1. FeCo (R3̄m): LDA (VWN) DOS near EF (about ±0.2 eV) 1.816 states/eV per atom, mean Fermi velocity ⟨vF⟩ 2.502 10⁵ m/s, DOS spin polarization near EF 15.22 %, largest local spin magnetic moment μ_spin 1.826 μ_B; vs experiment: Fe0.5Co0.5 (B2, Pm-3m): ordered moment = 3 μB (for Fe, ordered alloy, approximate value, polarised neutron diffraction)
2. Co₃Cu₃Sb₂ (Amm2): DFT-PBEsol DOS near EF (about ±0.2 eV) 0.928 states/eV per atom, DOS spin polarization near EF -33.96 %, largest local spin magnetic moment μ_spin 0.960 μ_B
3. Sr₃MoSe₆ (P2₁/c): PET-MAD-S 1.6 (machine-learned potential) K0 41 GPa
4. AgCuHgGeSe₄ (Aem2): PET-OMat-S (machine-learned potential) K0 49 GPa
5. MnNi5Ga6 (Immm): SOGGA (remark: not the ground state) net magnetic moment μ 0.2 μB per atom
6. B₃NP₂ (P3m1): DFT-PBEsol (remark: doubtful) direction-averaged optical dielectric constant 8.469, zero-frequency electronic refractive index (directional average) 2.910
7. Mo₄Mn₅CrNi₂ (C2/m): SevenNet-l3i5 (machine-learned potential) minimum optical phonon frequency ω_min at the Γ point (imaginary modes negative) 56.79 cm⁻¹
8. CaLaZn (I4mm), +1.6% uniaxial strain along [100], other dimensions held: vdW-DF-C09 DOS near EF (about ±0.2 eV) 0.802 states/eV per atom, mean Fermi velocity ⟨vF⟩ 3.037 10⁵ m/s, E_strained − E_unstrained 1.761 meV per atom, uniaxial stress σ (positive in tension) 0.969 GPa
9. Ni5GaSe2 (I4/mmm): DFT (LDA) calculated band-gap energy 0.0 eV
10. Y₂Pt₁₀In₃Ga (Amm2): DFT-PBEsol heat of formation -0.7 eV/atom
11. BaCuGa2 (Cmcm): DFT-HSE06 heat of formation -0.4 eV/atom
12. Y₄Al₅Zn (Amm2), +1% [100] uniaxial strain, lateral dimensions fixed: MACE-MPA-0 (machine-learned potential) E_strained − E_unstrained 0.949 meV per atom, uniaxial stress σ (positive in tension) 1.364 GPa
13. ordered Cd₀.₅Hg₀.₅S (Pna2₁), biaxial ε∥ = +1.5%, (001) plane: r2SCAN+SOC me* 0.08 mₑ
14. C₇H₅Br₂NO₂ (P1̄), 1.5 GPa: B3LYP calculated band-gap energy 4.0 eV
15. hexagonal Pd₂Si, biaxial ε∥ = +1%, (101̄0) plane: DFT-HSE06 cell volume per atom 14 Å³/atom; vs experiment: unstrained Pd2Si (P-62m): volume = 13.94 Å³/atom (diffraction)
16. Pb3CdSe4 (Amm2), at 2 GPa: TASK calculated band-gap energy 1.2 eV
17. FeTe (P6₃/mmc): DFT-PBEsol cell volume per atom 17 Å³/atom; vs experiment: volume = 17.67 Å³/atom (diffraction)
18. Y2AlBN4 (P-6m2): DFT-HSE06 calculated band-gap energy 0.0 eV
19. V₄Mn (I4/m): MACE-MPA-0 (machine-learned potential) heat of formation -0.1 eV/atom
20. AgFe₂SbTe₄ (Aem2): mBEEF calculated band-gap energy 0.0 eV
21. Ba₆SSe₃Te₂ (C2/m), (100) plane strained biaxially by -2.4%, remaining dimensions unchanged: DFT-HSE06 calculated band-gap energy 2.4 eV
22. PbAl2ZrO6 (Amm2): CAM-B3LYP calculated band-gap energy 7.7 eV
23. LaLu₅IrSe₂ (Amm2): DFT-PBEsol minimum optical phonon frequency ω_min at the Γ point (imaginary modes negative) 35.29 cm⁻¹
24. Mg₄GaPb (Imma): DFT-r2SCAN DOS near EF (about ±0.4 eV) 0.339 states/eV per atom, energy relative to the P4/mmm ordering -0.857 meV per atom
25. BiTe (P63/mmc): HSE12 (remark: doubtful: it includes the strain energy of another functional's geometry) energy relative to the rock-salt phase 210.2 meV per atom
26. ScHfP (P4/nmm): DFT-PBEsol minimum optical phonon frequency ω_min at the Γ point (imaginary modes negative) 113.8 cm⁻¹
27. BaCdO₂ (P3₁21): PBEsol+D3 (remark: doubtful) hole effective mass mh* harmonically averaged over directions 4.423 mₑ
28. IrCo₄Al₅ (P4/mmm): DFT-HSE06 (remark: without LO-TO splitting) maximum zone-center phonon frequency (no LO-TO splitting) 454 cm⁻¹
29. InPS₂Se₂ (P1): DFT-HSE06 Debye temperature from elastic constants 193.6 K
30. Bi₄SnTe₄ (C2/m): DFT-r2SCAN heat of formation -0.1 eV/atom
31. MgCd₂S₂Se (I4mm): DFT-r2SCAN ρ 5.289 g/cm³, ⟨dNN⟩ 2.657 Å, cell parameter a 3.873 Å, cell length c 16.41 Å, average distance from the Cd site to its 6 nearest neighbors 2.748 Å
32. HfSiGe2 (Amm2): r2SCAN+rVV10 DOS near EF (about ±0.2 eV) 0.442 states/eV per atom